## magnesium telluride (MgTe) (No. 136)
HISS results
calculated direct band gap: 3.656 eV
measured: MgTe (zincblende, F-43m): band gap 3.4 eV (direct, low temperature)

## Cs3PS3 (No. 160)
TASK results
calculated direct band gap: 3.764 eV

## pyrite-type magnesium dioxide, -3% biaxial strain in the (001) plane
GGA-PBEsol results
calculated direct band gap: 4.045 eV
measured: MgO2 (Pa-3): optical gap 4.41 eV (nanostructure, UV-Vis absorption)

## In2AlAs3 (No. 156)
HSE results
calculated direct band gap: 1.010 eV

## Mg2GaBiO6 (No. 146), -4.5% biaxial strain in the (10-10) plane, other dimensions held
mBEEF results
calculated direct band gap: 2.287 eV

## As4Se3Te3 (No. 8)
GLLB-SC results
calculated direct band gap: 0.698 eV

## NaLuSe2 (No. 166)
HSE12s results
calculated direct band gap: 3.991 eV

## Ca2BiBr (R-3m)
DFT-LDA results
calculated direct band gap: 0.511 eV

## RbAlPH (P63mc), +1.5% biaxial strain in the (0001) plane
HSE results
calculated direct band gap: 3.400 eV
total energy per atom referenced to zero strain: 3.355 meV/atom
mean biaxial stress (tension positive): 1.616 GPa

## GeSi9 (No. 44), on the lattice of SnSi9
HSE results
calculated direct band gap: 1.475 eV

## B2AsSb (R3m), +3% uniaxial strain along [1-100]
GW (G0W0@HSE06) results
calculated direct band gap: 1.903 eV

## Ge2SSe3 (No. 8)
r2SCANh results
calculated direct band gap: 2.184 eV

## In2Al2PAs3 (No. 115)
HSE results
calculated direct band gap: 1.734 eV

## Sc2AlN3 (No. 71), -1% uniaxial strain along [001]
MS2 results
calculated direct band gap: 1.982 eV

## 1T-HfSe2 (P-3m1), -1% uniaxial strain along [11-20]
CAM-B3LYP results
calculated direct band gap: 4.707 eV
measured: unstrained HfSe2 (1T, P-3m1): smallest direct gap 2.02 eV (reflectivity)

## LaGeN2F (Cmcm), -2.4% uniaxial strain along [100]
DFT-LDA results
calculated direct band gap: 1.443 eV

## CaIn2O4 (Cmcm)
HSE results
calculated direct band gap: 3.324 eV
measured: CaIn2O4 (Pnma): band gap 3.2 eV (powder, approximate, RuO2-loaded photocatalyst)

## H4SnNCl3 (R3)
sX-LDA results
calculated direct band gap: 2.186 eV

## HfAuIn (No. 216)
HSE results
calculated direct band gap: 1.177 eV

## Rb2Mg2PBi (No. 99), on the lattice of K2Mg2PBi
r2SCAN+D4 results
calculated direct band gap: 1.425 eV

## LiCa2PSe (P4/mmm)
evGW0@r2SCAN results
calculated direct band gap: 2.775 eV

## stannite Cu2HgGeTe4
HSE results
calculated direct band gap: 0.409 eV
orientationally averaged effective hole mass (harmonic average): 0.110 mₑ

## BaCa3S4 (No. 123), at 2 GPa
PBEsol+D3(BJ) results
calculated direct band gap: 1.900 eV

## InAl3Se4 (P63mc), at 4.5 GPa
DD-r2SCANH results
calculated direct band gap: 3.028 eV